Calculated properties

formula, symmetry, case, experiment, method, remark, result
Tl3BiTe4, I4/mmm, -, -, DFT-r2SCAN, -, density of states within about 0.2 eV of the Fermi level 0.477 states/eV per atom
MgH2CdO2Cl2, P3m1, -, -, DFT-r2SCAN, -, lowest optical phonon at the zone centre (negative if imaginary) 38.66 cm⁻¹; mean electronic relative permittivity 3.043; long-wavelength refractive index (mean over directions) 1.744; birefringence (extraordinary less ordinary index) -0.048
Ba2Au4ZnGaIn2, No. 21, -, -, DFT (LDA), doubtful: it includes the strain energy of another functional's geometry, formation energy -0.5 eV/atom
Au4Cu2Ga, No. 139, -, -, DFT-r2SCAN, -, volume 16 Å³/atom
Rb4ClBr3, Pm-3m, +2.4% uniaxial strain along [110], -, DFT-HSE06, -, "theoretical smallest direct gap 5.468 eV; energy relative to the unstrained cell 1.038 meV/atom; uniaxial stress, positive in tension 0.340 GPa"
SnS (tin(II) sulfide), No. 156, -0.75% isotropic strain within the (0001) plane, "unstrained SnS (orthorhombic, Pnma): smallest direct gap 1.3 eV (bulk)", B3LYP, -, theoretical smallest direct gap 2.495 eV
RbCN, No. 59, at the lattice parameters of KCN, -, DFT (LDA), without LO-TO splitting, highest zone-center phonon frequency 2144 cm-1
HfV3P2, No. 107, +0.75% isotropic strain within the (110) plane, -, DFT-r2SCAN, -, lattice constant a 3.559 Å; lattice constant c 13.37 Å; density 7.712 g/cm³; mean distance to the nearest neighbour 2.509 Å; shortest distance from Hf to its first shell of neighbours 2.528 Å; longest distance from Hf to its first shell of neighbours 2.609 Å
Mg3Mn2HgS6, No. 156, -, -, DFT-PBEsol, not the ground state; without LO-TO splitting, highest zone-center phonon frequency 386 cm-1
Sc3AlC, P63/mmc, -, -, DFT (LDA), -, density of states within about 0.2 eV of the Fermi level 0.295 states/eV per atom
HgAlSBr, No. 156, -, -, PET-MAD-S 1.6+D3(BJ) (machine-learned potential), -, elastic constant C44 5.07 GPa; Poisson's ratio (Hill average) 0.285
Mg2SiTe2Se2, Fmm2, -, -, vdW-DF, -, formation energy -0.8 eV/atom
ordered TaMo1.5W0.5, No. 65, -, -, DFT-HSE06, -, volume 16 Å³/atom
ordered Ba5Mg0.5Cd0.5, No. 139, -, -, DFT-HSE06, -, formation energy -0.1 eV/atom
CuAu-type copper indium sulfide, -, +0.5% isotropic strain within the (001) plane, unstrained CuInS2 (I-42d): volume 21.22 Å³/atom (diffraction), DFT (LDA), -, volume 20 Å³/atom
MgZn5Y4Mn2, No. 107, -, -, PET-OMat-S (machine-learned potential), -, formation energy -0.1 eV/atom